Computed values

Within PBEsol, Ag₈SF₆ (R3̄, #148) (biaxial ε_∥ = +0.5%, (101̄0) plane) is found to have an average volume per atom of 15.5 Å³/atom.
LiYI₄ (P2/m, #10) was studied in optB88-vdW, where its average volume per atom equals 37.6 Å³/atom.
Within rev-vdW-DF2, PdB (I4/mmm, #139) is found to have an average volume per atom of 13.6 Å³/atom.
TiNiGe (Pnma) (-0.75% biaxial strain in the (001) plane) was studied in PET-OMat-S+D3(BJ) (machine-learned potential), where its average volume per atom equals 13.3 Å³/atom.
Within HSE06, Rb₂CaBr₂I₂ (I4/mmm, #139) is found to have an average volume per atom of 43.1 Å³/atom.
SnGe (C2/m, #12) (pressure: 8 GPa) was studied in PET-OMat-S (machine-learned potential), where its average volume per atom equals 26.3 Å³/atom.
D022-Mn₃Ga (I4/mmm, #139) (uniaxial strain ∥ [001]: +1%) was studied in r²SCAN+rVV10, where its average volume per atom equals 13.2 Å³/atom.
BaGa4 (I4/mmm) was studied in r2SCAN, where its average volume per atom equals 22.4 Å³/atom. As measured, it has a volume of 22.48 Å³/atom (diffraction).
HgGaAlS3Se (P1) was studied in LDA, where its average volume per atom equals 22.2 Å³/atom.
Li2CdSiTe4 (I-42m) was studied in HSE06, where its average volume per atom equals 30.4 Å³/atom.
BaAuGa₃ (I4mm, #107) was studied in r2SCAN, where its average volume per atom equals 22.6 Å³/atom.
Hf₂GaSb₃ (P4̄m2, #115) was studied in TPSS, where its average volume per atom equals 22.0 Å³/atom.
wurtzite magnesium telluride (P6₃mc, #186) (biaxial ε_∥ = +3%, (0001) plane) was studied in LAK, where its average volume per atom equals 36.0 Å³/atom. When unstrained MgTe (P63mc) is measured, the volume is 33.00 Å³/atom (diffraction).
MnNi5 (Cmmm) was studied in r2SCAN, where its average volume per atom equals 11.0 Å³/atom.
HgMg₃Se₃Te (P3m1, #156) (biaxial ε_∥ = -2.4%, (112̄0) plane) was studied in B3LYP+SOC, where its average volume per atom equals 28.8 Å³/atom.
Within HSE12, MgZrIrCo (F4̄3m, #216) (biaxial ε_∥ = +1.5%, (110) plane) is found to have an average volume per atom of 15.6 Å³/atom.